{"compound": "rhombohedral BiFeO₃", "space_group": "R3c, No. 161", "method": "r²SCAN", "remark": "not the ground state", "total magnetic moment per atom [μ_B/atom]": 1.0, "measured": "BiFeO3 (perovskite): saturation moment per atom = 0.01 μB (in a saturating field, 5 K, weak ferromagnetism of canted antiferromagnet, epitaxial film, SQUID magnetometry)"}
{"compound": "cubic GaB₃P₄", "space_group": "P4̄3m, No. 215", "method": "r²SCAN", "CBM effective mass [mₑ]": 0.26}
{"compound": "CuTe", "system": "Cl_Te center in a sheet, doped with 25% chlorine", "method": "GGA-PBEsol", "remark": "doubtful", "E_vac − E_F [eV]": 4.9}
{"compound": "Ni3Al2Sb2", "space_group": "Cm", "system": "(010) surface, 3.9 Å film", "method": "GGA-PBE", "⟨d_NN⟩ [Å]": 2.421, "extent of the slab's atomic coordinates along the surface normal [Å]": 2.992, "shortest interatomic distance d_min [Å]": 2.342}
{"compound": "orthorhombic SiGe", "space_group": "Pmma, No. 51", "system": "(001) slab, H-passivated thin film, t = 22.4 Å", "method": "vdW-DF2", "remark": "doubtful: it includes the strain energy of another functional's geometry", "E_surf with the bulk solid and H₂ molecules as reference states [J m-2]": 0.589}
{"compound": "monoclinic V₂TaMoC₄", "space_group": "C2/m, No. 12", "system": "(010) slab, film thickness 6.0 Å", "method": "GGA-PBEsol", "⟨d_NN⟩ [Å]": 1.997, "extent of the slab's atomic coordinates along the surface normal [Å]": 4.569, "shortest interatomic distance d_min [Å]": 1.914}
{"compound": "trigonal CaMg₂As₂", "space_group": "P3̄m1, No. 164", "system": "neutral Ca_Mg center, 30-atom supercell", "method": "r²SCAN", "calculated maximum gap around the Fermi energy [eV]": 1.696, "calculated energy gap between occupied and unoccupied states [eV]": 1.696}
{"compound": "In2SeS", "space_group": "P21/m", "system": "sheet, 2 layers", "method": "DFT-LDA", "E_vac − E_VBM [eV]": 5.8}
{"compound": "B8 MgTe", "method": "SevenNet-l3i5 (machine-learned potential)", "ΔE_f [eV/atom]": -0.8, "measured": "MgTe (wurtzite (B4), P63mc): formation enthalpy = -208 kJ/mol (298 K)"}
{"compound": "orthorhombic Al₂PCl", "space_group": "Pmn2₁, No. 31", "system": "two-dimensional structure, layer number N = 1", "method": "r2SCAN+D3(BJ)", "remark": "doubtful: it includes the strain energy of another functional's geometry", "ΔE_f [eV/atom]": -0.7}
{"compound": "orthorhombic MgSn₃O₄", "space_group": "Pmm2, No. 25", "method": "rev-vdW-DF2", "calculated maximum gap around the Fermi energy [eV]": 0.634, "calculated energy gap between occupied and unoccupied states [eV]": 0.634}
{"compound": "rhombohedral In₃AlPAs₃", "space_group": "R3m, No. 160", "system": "Mg_In center (next to 3 As and 1 P), doped with 8.33% magnesium", "method": "DFT-LDA", "cell length a [Å]": 4.142, "lattice parameter c [Å]": 41.00, "⟨d_NN⟩ (dopant site, 4-fold coordination) [Å]": 2.522, "ΔV_atom/V_atom [%]": -0.484}
{"compound": "CaAg", "space_group": "Cmcm", "system": "(001) surface, 11.7 Å film", "method": "WC", "E_vac − E_F [eV]": 3.1}
{"compound": "tetragonal ZnF₂", "method": "r²SCAN", "highest Γ-point phonon frequency of the simulation cell [1/cm]": 521.1}
{"compound": "trigonal InGaSe₂", "space_group": "P3m1, No. 156", "system": "Ge_Ga center (site 4 of 4), doped with 8.33% germanium", "method": "PBE+D3(BJ)", "remark": "doubtful", "total spin magnetic moment of the cell [μ_B]": 0.251, "maximum site-projected spin moment [μ_B]": 0.041}
{"compound": "nickeline (NiAs)", "space_group": "P63/mmc", "system": "(11-20) surface, 3.6 Å film", "method": "SevenNet-0 (machine-learned potential)", "surface energy σ [J m-2]": 0.5}
{"compound": "monoclinic Mo₂S₃Se", "space_group": "P2₁/m, No. 11", "system": "two-dimensional structure, 2 ML", "method": "rev-vdW-DF2", "remark": "doubtful", "CBM effective mass [mₑ]": 0.63}
{"compound": "antiferrodistortive SrTiO₃", "method": "PBE0", "calculated maximum gap around the Fermi energy [eV]": 4.215, "calculated energy gap between occupied and unoccupied states [eV]": 4.215, "measured": "band gap = 3.26 eV (perovskite, single crystal, 3 K, optical absorption)"}
{"compound": "monoclinic Si₄GeC", "space_group": "Pm, No. 6", "method": "GGA-PBEsol", "ρ_calc [g cm⁻³]": 3.363, "⟨d_NN⟩ [Å]": 2.106, "cell length a [Å]": 7.381, "lattice constant b [Å]": 3.267, "lattice parameter c [Å]": 8.345, "conventional unit-cell parameter β [°]": 104.8}
{"compound": "chalcopyrite CdSnAs2", "space_group": "I-42d", "method": "GGA-PBEsol", "cell volume per atom [Å³/atom]": 28}
{"compound": "Na6ZnSn2", "space_group": "C2/m", "system": "(010) surface, 8.1 Å film", "method": "r²SCAN", "E_vac − E_F [eV]": 3.2}
{"compound": "beta1-NiZn", "method": "GGA-PBEsol", "DOS within ~0.2 eV of E_F [states/eV per atom]": 0.312, "average Fermi velocity [10⁵ m/s]": 7.235}
{"compound": "orthorhombic TiW₂", "space_group": "Fmmm, No. 69", "system": "(100) slab, film thickness 6.3 Å", "method": "GGA-PBE", "E_vac − E_F [eV]": 3.9}
{"compound": "wurtzite AlN", "method": "GGA-PBE", "ΔE_f [eV/atom]": -1.4, "measured": "formation enthalpy = -75 kcal/mol (298 K)"}